DFT results

Si₂C in P4₃2₁2 by r2SCANh, of the electrons alone, at long wavelengths => optical birefringence 0.049, optical index n 3.600
SrZn₂TiTaN₅ in Cc by HSE06, of the electrons alone, at long wavelengths => optical birefringence 0.093, optical index n 2.319
Na3BeF5 in I4/mcm by r2SCAN, of the electrons alone, at long wavelengths => optical birefringence 0.004, optical index n 1.361
GaTaO4 in Cmmm by r2SCAN, of the electrons alone, at long wavelengths => optical birefringence 0.295, optical index n 2.163
CaHfF₆ in Fm3̄m by r2SCAN, of the electrons alone, at long wavelengths => optical birefringence 0.000, optical index n 1.370
PbSc₂O₄ in Pnma by B3LYP, of the electrons alone, at long wavelengths => optical birefringence 0.105, optical index n 2.276
CaAlO(BO₃) in Cccm by r2SCAN, of the electrons alone, at long wavelengths => optical birefringence 0.043, optical index n 1.596
RbLuF₄ in P2₁/c by r2SCAN, of the electrons alone, at long wavelengths => optical birefringence 0.021, optical index n 1.472
PbTiO₃ in R3m by r2SCANh, of the electrons alone, at long wavelengths => optical birefringence 0.158, optical index n 2.494; vs experimental value: PbTiO3 (P4mm): refractive index = 2.668 (ceramic, at 633 nm, 300 K, ellipsometry)
CaHgO₂ in R3̄m by r2SCANh, of the electrons alone, at long wavelengths => optical birefringence 0.262, optical index n 1.935
V₂Mo₃O₁₄ in Pmn2₁ by r2SCAN+U, of the electrons alone, at long wavelengths => optical birefringence 0.552, optical index n 2.307
Ba₂WO₅ in Pnma by HSE06, of the electrons alone, at long wavelengths => optical birefringence 0.078, optical index n 1.985
Ca₂Ti₃O₈ in R3̄m by PBE0, of the electrons alone, at long wavelengths => optical birefringence 0.298, optical index n 2.031
TiSn₃O₈ in Cmmm by r2SCAN, of the electrons alone, at long wavelengths => optical birefringence 0.161, optical index n 2.158
Zn(OH)₂·H₂O in Cc by r2SCAN, of the electrons alone, at long wavelengths => optical birefringence 0.027, optical index n 1.586
V₂O₅ in Cc by r2SCAN+U, of the electrons alone, at long wavelengths => optical birefringence 0.416, optical index n 2.263; vs experimental value: V2O5 (Pmmn): refractive index = 2.42
Ba9La2Ti12O36 in Cm by r2SCAN, of the electrons alone, at long wavelengths => optical birefringence 0.088, optical index n 2.334
CaAl₂O₄ in P2₁ by r2SCAN, of the electrons alone, at long wavelengths => optical birefringence 0.014, optical index n 1.665; vs experimental value: CaAl2O4 (P21/c): size of the birefringence = 0.02 (single crystal, at 589 nm), refractive index = 1.643 (at 589 nm, single value)
AgBi2InS5 in C2/m by r2SCAN, of the electrons alone, at long wavelengths => optical birefringence 0.337, optical index n 3.279
Ag₇NbS₆ in Pc by HSE06, of the electrons alone, at long wavelengths => optical birefringence 0.036, optical index n 2.537
Hf3Zr4TiO16 in I-4m2 by r2SCAN, of the electrons alone, at long wavelengths => optical birefringence 0.001, optical index n 2.260
La2Bi4O9 in C2 by r2SCANh, of the electrons alone, at long wavelengths => optical birefringence 0.080, optical index n 2.277
NaCa₂BiTi₄O₁₂ in Pm by r2SCANh, of the electrons alone, at long wavelengths => optical birefringence 0.081, optical index n 2.240
NaBaCdGaS₄ in I4̄ by r2SCAN, of the electrons alone, at long wavelengths => optical birefringence 0.092, optical index n 2.189
MgSi₂O₅ in P2/c by r2SCAN, of the electrons alone, at long wavelengths => optical birefringence 0.020, optical index n 1.490
KYSnS4 in P-1 by HSEsol, of the electrons alone, at long wavelengths => optical birefringence 0.510, optical index n 2.126
HPC-Bi₂O₃ by r2SCANh, of the electrons alone, at long wavelengths => optical birefringence 0.017, optical index n 2.580; vs experimental value: Bi2O3 (P21/c): refractive index = 2.48 (at 580 nm)
FeScF₅ in C2/c by HSE06, on the structure from r2SCAN+U, of the electrons alone, at long wavelengths => optical birefringence 0.021, optical index n 1.504
Li₂YScCO₂ in R3m by r2SCAN, of the electrons alone, at long wavelengths => optical birefringence 1.005, optical index n 2.848
Hg₄MoO₅ in P2/c by r2SCAN, of the electrons alone, at long wavelengths => optical birefringence 0.808, optical index n 2.587
NdSbSe in Pnma by r2SCAN, of the electrons alone, at long wavelengths => optical birefringence 0.513, optical index n 3.772
BeAl₂GeN₄ in I4̄ by r2SCAN, of the electrons alone, at long wavelengths => optical birefringence 0.002, optical index n 2.135